DFT results

| crystal | symmetry | system | functional | remark | result | observed |
|---|---|---|---|---|---|---|
| monoclinic GeSnSi4N8 | Pm | - | GGA-PBEsol | - | calculated band gap Eg 2.73 eV | - |
| diamond cubic Si | Fd-3m | - | GGA-PBEsol | - | longitudinal wave speed cL in a polycrystal 8.697 km/s; transverse acoustic velocity vT in polycrystalline form 5.140 km/s; ΘD (elastic) 623.3 K | longitudinal speed of sound 8429 m/s, transverse speed of sound 5.35 km/s (298 K, isotropic average from elastic moduli), Debye temperature 645 K (single crystal, 280 K) |
| K4NaCl5 | Immm | neutral K vacancy (site 2 of 2), 30-atom cell | GGA-PBEsol | - | calculated largest energy gap near the Fermi level 5.067 eV; calculated energy separation between the highest filled and lowest empty states 0.000 eV | - |
| Ta2O5 | Cmmm | (010) surface, 13.1 Å film | PBE0@PBE | - | VBM depth below vacuum 7.24 eV | - |
| orthorhombic manganese arsenide | Pnma | (100) face, 8.1 Å film | GGA-PBEsol | - | γ_surf 2.11 J m⁻² | - |
| monoclinic Sn3V2O8 | C2 | ultrathin sheet, 3 layers | rev-vdW-DF2 | - | average nearest-neighbor distance ⟨dNN⟩ 1.836 Å; height difference Δz between the highest and lowest atoms 18.30 Å; mean interlayer distance 6.717 Å | - |
| MgZnBr4 | C2/m | - | PBE+D3(BJ) | - | mean interlayer distance 6.260 Å | - |
| WRuN | P4/nmm | (100) surface, 5.6 Å film | r²SCAN | - | γ_surf 2.40 J m⁻² | - |
| CoFe | - | (11-20) film, about 9 Å thick | LDA | doubtful: a missing or small moment may come from starting with too little spin, or none | work function φ 4.82 eV | - |
| TaMoS2Te2 | P-6m2 | - | PBE+D3(BJ) | - | mean density of states in a window of roughly ±0.4 eV centred on EF 0.521 states/eV per atom | - |
| 6H-GeC | P63mc | neutral C-on-Ge antisite (site 1 of 3), 36-atom cell | rev-vdW-DF2 | - | calculated largest energy gap near the Fermi level 1.837 eV; calculated energy separation between the highest filled and lowest empty states 1.837 eV | - |
| orthorhombic Sn2GeSi5 | Amm2 | - | r²SCAN | - | B0 76 GPa | - |
| CaMgNi4 | F-43m | neutral Ni-on-Mg antisite, 24-atom cell, from the pure elements | GGA-PBE | doubtful: it includes the strain energy of another functional's geometry | formation enthalpy 1.19 eV | - |
| monoclinic Sn4S5Se3 | Pm | - | PBE+D3(BJ) | - | calculated largest energy gap near the Fermi level 0.578 eV; calculated energy separation between the highest filled and lowest empty states 0.578 eV | SnS1.25Se0.75 (alloy, P-3m1): optical gap 1.71 eV (300 K, piezoreflectance) |
| orthorhombic Al2Se2ClBr | Pmm2 | O atom occupying a Br lattice site, under -1.2% of biaxial strain in the (001) plane (on the ordered crystal's own axes), 1 in 4 | MACE-MPA-0+D3(BJ) (machine-learned potential) | - | substitution energy -1.13 eV | - |
| TaNb2C3 | I4/mmm | (001) surface, 13.4 Å film | r²SCAN | - | calculated band gap Eg 0.00 eV | - |